First-principles data

Crystal & Symmetry & Theory & Remark & Result & observed \\
\hline
ordered Zr$_{0.5}$Ti$_{0.5}$Si & #11 & PET-OMAD-S (machine-learned potential) & - & G$_{VRH}$ 93.12 GPa; VRH-averaged elastic modulus E 228.6 GPa; Poisson's ratio (Hill) 0.227 & - \\
Sc4InN5 & C2/m & PET-OMAD-S (machine-learned potential) & - & G$_{VRH}$ 130.3 GPa; VRH-averaged elastic modulus E 319.6 GPa; Poisson's ratio (Hill) 0.227; longitudinal acoustic velocity (polycrystalline average) 8.338 km s⁻¹; aggregate shear-wave velocity V$_S$ 4.957 km s⁻¹; θ$_D$ from the mean sound velocity 725.6 K & - \\
AsP$_3$ & #166 & rev-vdW-DF2 & doubtful: differences from other cells or methods may come from unequal k-meshes, smearings or other settings & G$_{VRH}$ 39.43 GPa; VRH-averaged elastic modulus E 94.67 GPa; single-crystal elastic constant C11 141.9 GPa; single-crystal elastic constant C12 48.02 GPa; single-crystal elastic constant C13 33.81 GPa; single-crystal elastic constant C33 44.79 GPa & - \\
ordered Ba$_{1.5}$Sr$_{0.5}$ZrSnO$_6$ & #107 & rigid-ion Morse (force field) & - & G$_{VRH}$ 98.04 GPa; VRH-averaged elastic modulus E 246.0 GPa; maximum zone-centre phonon frequency ω$_{max}$ of the modelled cell 939.2 cm-1 & - \\
ferroelectric LiTaO$_3$ & - & PBEsol & - & G$_{VRH}$ 88.74 GPa; VRH-averaged elastic modulus E 216.3 GPa; single-crystal elastic constant C11 230.7 GPa; single-crystal elastic constant C12 51.16 GPa; single-crystal elastic constant C13 82.56 GPa; single-crystal elastic constant C33 271.5 GPa & shear modulus 92.02 GPa (trigonal, 298 K, Hill average of single-crystal elastic constants), Young's modulus 200 GPa (approximate value), C11 229.8 GPa (single crystal, 298 K, constant field), C12 47 GPa (single crystal, 298 K, constant field), C13 80 GPa (trigonal, single crystal, 293 K, ultrasonic), C33 275 GPa (trigonal, single crystal, constant electric field) \\
PtZnSn$_2$ & #164 & PET-MAD-S 1.6 (machine-learned potential) & - & G$_{VRH}$ 26.13 GPa; VRH-averaged elastic modulus E 70.10 GPa; single-crystal elastic constant C11 100.0 GPa; single-crystal elastic constant C12 62.94 GPa; single-crystal elastic constant C13 44.00 GPa; single-crystal elastic constant C33 167.8 GPa & - \\
ordered Zr$_{0.5}$Ti$_{0.5}$O$_2$ & #119 & rigid-ion Morse (force field) & - & G$_{VRH}$ 76.79 GPa; VRH-averaged elastic modulus E 203.5 GPa; excess enthalpy over a mechanical mixture of I41/amd TiO$_2$ and I41/amd ZrO$_2$ 34.66 meV per atom; Poisson's ratio (Hill) 0.325; longitudinal acoustic velocity (polycrystalline average) 8.251 km s⁻¹; aggregate shear-wave velocity V$_S$ 4.201 km s⁻¹ & Zr0.5Ti0.5O2 (alloy, Pbcn): Young's modulus 161 GPa (impulse excitation on ceramics of several porosities) \\
HfZrGe2O8 & C222 & PBE & - & G$_{VRH}$ 56.22 GPa; VRH-averaged elastic modulus E 151.7 GPa & - \\
PdAuSn8 & C222 & PET-OMAD-S (machine-learned potential) & - & G$_{VRH}$ 11.61 GPa; VRH-averaged elastic modulus E 32.76 GPa & - \\
ordered PtS$_{0.5}$SeTe$_{0.5}$ & #156 & PBE+D3(BJ) & - & G$_{VRH}$ 45.17 GPa; VRH-averaged elastic modulus E 112.7 GPa; single-crystal elastic constant C11 189.0 GPa; single-crystal elastic constant C12 62.61 GPa; single-crystal elastic constant C13 45.48 GPa; single-crystal elastic constant C33 71.23 GPa & - \\
ordered AlSb$_{0.75}$As$_{0.25}$ & #215 & MACE-MPA-0 (machine-learned potential) & - & G$_{VRH}$ 26.69 GPa; VRH-averaged elastic modulus E 69.04 GPa; maximum zone-centre phonon frequency ω$_{max}$ of the modelled cell 301.6 cm-1; excess enthalpy over a mechanical mixture of F-43m AlAs and F-43m AlSb 23.81 meV per atom; Poisson's ratio (Hill) 0.293; Vickers hardness (empirical model) 4.031 GPa & - \\
ordered Sn$_{0.5}$Ge$_{0.25}$Si$_{0.25}$ & #160 & PBE+D3 & doubtful & G$_{VRH}$ 33.15 GPa; VRH-averaged elastic modulus E 81.17 GPa; single-crystal elastic constant C11 98.43 GPa; single-crystal elastic constant C12 27.72 GPa; single-crystal elastic constant C13 21.09 GPa; single-crystal elastic constant C33 104.8 GPa & - \\
LaYScAlO$_6$ & #146 & SevenNet-l3i5 (machine-learned potential) & - & G$_{VRH}$ 77.97 GPa; VRH-averaged elastic modulus E 200.2 GPa; maximum zone-centre phonon frequency ω$_{max}$ of the modelled cell 687.9 cm-1; Poisson's ratio (Hill) 0.284; longitudinal acoustic velocity (polycrystalline average) 6.891 km s⁻¹; aggregate shear-wave velocity V$_S$ 3.787 km s⁻¹ & - \\
Co$_4$SbAs$_3$S$_4$ & #146 & PET-OMat-S+D3(BJ) (machine-learned potential) & - & G$_{VRH}$ 99.23 GPa; VRH-averaged elastic modulus E 242.0 GPa; maximum zone-centre phonon frequency ω$_{max}$ of the modelled cell 395.1 cm-1; excess enthalpy over a mechanical mixture of P213 CoSbS and P213 CoAsS 20.62 meV per atom; Poisson's ratio (Hill) 0.219; longitudinal acoustic velocity (polycrystalline average) 6.382 km s⁻¹ & - \\
GdErV$_2$O$_8$ & #119 & PET-OMat-S (machine-learned potential) & - & G$_{VRH}$ 47.48 GPa; VRH-averaged elastic modulus E 126.5 GPa; maximum zone-centre phonon frequency ω$_{max}$ of the modelled cell 866.8 cm-1; excess enthalpy over a mechanical mixture of I41/amd ErVO$_4$ and I41/amd GdVO$_4$ 3.537 meV per atom; Poisson's ratio (Hill) 0.332; longitudinal acoustic velocity (polycrystalline average) 5.837 km s⁻¹ & - \\
In$_2$S$_3$ & #167 & r2SCAN+rVV10 & - & G$_{VRH}$ 28.09 GPa; VRH-averaged elastic modulus E 76.01 GPa; single-crystal elastic constant C11 135.8 GPa; single-crystal elastic constant C12 77.14 GPa; single-crystal elastic constant C13 57.81 GPa; single-crystal elastic constant C33 123.0 GPa & - \\
In4Ga2As5P & Cm & MACE-MPA-0 (machine-learned potential) & - & G$_{VRH}$ 24.83 GPa; VRH-averaged elastic modulus E 65.06 GPa; maximum zone-centre phonon frequency ω$_{max}$ of the modelled cell 306.8 cm-1; excess enthalpy over a mechanical mixture of Imm2 In$_2$GaP$_3$ and Imm2 In$_2$GaAs$_3$ -0.165 meV per atom; Poisson's ratio (Hill) 0.310; Vickers hardness (empirical model) 3.749 GPa & - \\
ordered Ga$_{0.2}$Al$_{0.6}$In$_{0.2}$Sb & #8 & PET-OMAD-S (machine-learned potential) & - & G$_{VRH}$ 25.83 GPa; VRH-averaged elastic modulus E 65.85 GPa; maximum zone-centre phonon frequency ω$_{max}$ of the modelled cell 317.9 cm-1; excess enthalpy over a mechanical mixture of Imm2 GaAl$_4$Sb$_5$ and Imm2 GaIn$_4$Sb$_5$ 3.104 meV per atom; Poisson's ratio (Hill) 0.275; Vickers hardness (empirical model) 3.900 GPa & - \\
TiSnS$_4$ & #74 & PET-MAD-S 1.6 (machine-learned potential) & - & G$_{VRH}$ 29.36 GPa; VRH-averaged elastic modulus E 72.76 GPa; Poisson's ratio (Hill) 0.239; longitudinal acoustic velocity (polycrystalline average) 4.788 km s⁻¹; aggregate shear-wave velocity V$_S$ 2.804 km s⁻¹; θ$_D$ from the mean sound velocity 331.1 K & - \\
TiWAgCu$_2$ & #107 & PET-OMat-S (machine-learned potential) & - & G$_{VRH}$ 45.88 GPa; VRH-averaged elastic modulus E 124.4 GPa; single-crystal elastic constant C11 214.6 GPa; single-crystal elastic constant C12 104.1 GPa; single-crystal elastic constant C13 122.7 GPa; single-crystal elastic constant C33 168.4 GPa & - \\
NiCuAg & #63 & MACE-MPA-0 (machine-learned potential) & - & G$_{VRH}$ 43.51 GPa; VRH-averaged elastic modulus E 116.4 GPa; maximum zone-centre phonon frequency ω$_{max}$ of the modelled cell 210.9 cm-1; excess enthalpy over a mechanical mixture of I4/mmm NiCu$_2$ and I4/mmm NiAg$_2$ 55.49 meV per atom; Poisson's ratio (Hill) 0.337; longitudinal acoustic velocity (polycrystalline average) 4.360 km s⁻¹ & - \\
TiS3 & P21/m & PET-MAD-S 1.6+D3(BJ) (machine-learned potential) & - & G$_{VRH}$ 25.42 GPa; VRH-averaged elastic modulus E 63.28 GPa; Poisson's ratio (Hill) 0.244 & - \\
CoNiAl2 & P21 & MEAM (force field) & - & G$_{VRH}$ 53.14 GPa; VRH-averaged elastic modulus E 141.7 GPa; Poisson's ratio (Hill) 0.333; longitudinal acoustic velocity (polycrystalline average) 6.096 km s⁻¹; aggregate shear-wave velocity V$_S$ 3.050 km s⁻¹; θ$_D$ from the mean sound velocity 439.2 K & - \\
ordered Sn$_{0.25}$Si$_{0.75}$O$_2$ & #5 & r²SCAN & - & G$_{VRH}$ 25.23 GPa; VRH-averaged elastic modulus E 46.39 GPa & - \\